BaCaHg2As2 (P-3m1) by DFT (PBEsol) => formation enthalpy -0.65 eV/atom
Ir2 Ta3 Ti3 (#155) by DFT (PBEsol) => formation enthalpy -0.56 eV/atom
C3 Ge3 Si4 (#160) by DFT (PBEsol) => formation enthalpy 0.37 eV/atom
Fe6 Ga1 Ge1 (#123) by DFT (PBEsol) => formation enthalpy -0.15 eV/atom
ordered Ge0.5Si0.5O2 (#5) by DFT-LDA (remark: doubtful: it includes the strain energy of another functional's geometry) => formation enthalpy -2.40 eV/atom
ordered In0.5Al0.5S (#166) by SevenNet-0 (machine-learned potential) => formation enthalpy -0.75 eV/atom
Cs4 K1 P2 Rb1 (#187) by TPSS (remark: doubtful: it includes the strain energy of another functional's geometry) => formation enthalpy -0.20 eV/atom
Co7 Pd3 (#12) by HSE06 hybrid DFT (remark: doubtful: it includes the strain energy of another functional's geometry) => formation enthalpy -0.17 eV/atom
Co7 Ni5 (#25) by SevenNet-l3i5 (machine-learned potential) => formation enthalpy -0.04 eV/atom
Cs1 Pd1 Rb1 Si2 (#156) by DFT (PBEsol) => formation enthalpy 0.04 eV/atom
Co3 Cu1 Ta1 W1 (#160) by DFT-LDA => formation enthalpy -0.06 eV/atom
Fe10SnSi (C2/m) by DFT (PBEsol) => formation enthalpy -0.09 eV/atom
Hf1 Se2 Te6 Ti1 V2 (#1) by rVV10 => formation enthalpy -0.55 eV/atom
Cd2 Mg1 S2 Se1 (#44) by PET-MAD-S 1.6 (machine-learned potential) => formation enthalpy -1.07 eV/atom
Ba1 Pt1 Si1 (#198) by WC (remark: doubtful: it includes the strain energy of another functional's geometry) => formation enthalpy -0.96 eV/atom
Co2 Cu1 Zr3 (#123) by RPA@r²SCAN => formation enthalpy -0.21 eV/atom
Pt10GaPb (Pmmm) by DFT-LDA (remark: doubtful: it includes the strain energy of another functional's geometry) => formation enthalpy -0.11 eV/atom
Ba2 Nb1 O6 Ti1 (#123) by r2SCAN meta-GGA => formation enthalpy -3.33 eV/atom
Ba1 Ir1 Pt1 Si2 (#119) by DFT-LDA (remark: doubtful: it includes the strain energy of another functional's geometry) => formation enthalpy -0.80 eV/atom
As1 Au1 Pd1 Sb1 Sr1 (#129) by MACE-MPA-0 (machine-learned potential) => formation enthalpy -0.65 eV/atom
Hf5 Se3 Zr1 (#146) by HSE06 hybrid DFT => formation enthalpy -0.90 eV/atom
Ag1 Cu4 Rh3 (#10) by PET-OMat-S (machine-learned potential) => formation enthalpy 0.10 eV/atom
Al4 Ga2 P3 Sb3 (#115), ordered, space group P-4m2, 22% unlike pairs by AM05 => formation enthalpy -0.23 eV/atom
cubic barium disilicide by r2SCAN meta-GGA => formation enthalpy -0.43 eV/atom; vs lab value: BaSi2 (Pnma): formation enthalpy = -140 kJ/mol (powder, Knudsen effusion vapour pressures)
CaPdNi (Imma) by DFT (PBEsol) => formation enthalpy -0.44 eV/atom
Cd1 Mn1 Sn1 (#129) by MACE-MPA-0 (machine-learned potential) (remark: not the ground state) => formation enthalpy 0.11 eV/atom
Pt1 Ta2 Te6 (#2) by rMS-RPBEl (remark: doubtful: it includes the strain energy of another functional's geometry) => formation enthalpy -0.36 eV/atom
VMo5Si2 (P-4m2) by HSE06 hybrid DFT (remark: doubtful: it includes the strain energy of another functional's geometry) => formation enthalpy -0.42 eV/atom
Cu1 Ga1 Pt2 (#123) by mBEEF => formation enthalpy -0.56 eV/atom
CdZnSe2 (P3m1) by r2SCAN meta-GGA => formation enthalpy -0.77 eV/atom
Co4 Ga2 Ni1 Rh1 (#166) by r2SCAN meta-GGA => formation enthalpy -0.10 eV/atom
Bi2 Co1 La4 (#11) by DFT-LDA (remark: doubtful: it includes the strain energy of another functional's geometry) => formation enthalpy -0.62 eV/atom